First-principles data

[rVV10] rhombohedral PtTe (space group R3̄m, No. 166): cell volume per atom = 24.6 A^3/atom [expt.: volume 22.65 Å³/atom (diffraction)]
[r2SCAN] melilite-type Sr₂MgSi₂O₇: cell volume per atom = 13.8 A^3/atom [expt.: volume 13.81 Å³/atom (293 K, diffraction)]
[revPBE+D3] trigonal Rb₂ZrF₆ (space group P3̄m1, No. 164): cell volume per atom = 18.7 A^3/atom [expt.: volume 17.60 Å³/atom (diffraction)]
[HSE06+D3] hexagonal Pd₂Ge (space group P6̄2m, No. 189): cell volume per atom = 14.2 A^3/atom
[vdW-DF3-opt2] cubic YB₆ (space group Pm3̄m, No. 221): cell volume per atom = 9.7 A^3/atom
[MS2] V2AlC MAX phase (space group P63/mmc): cell volume per atom = 11.8 A^3/atom
[r2SCAN+rVV10] RbCuZrSe3 (space group Cmcm): cell volume per atom = 24.9 A^3/atom
[optB86b-vdW] Li3Al2 (space group R-3m): cell volume per atom = 16.1 A^3/atom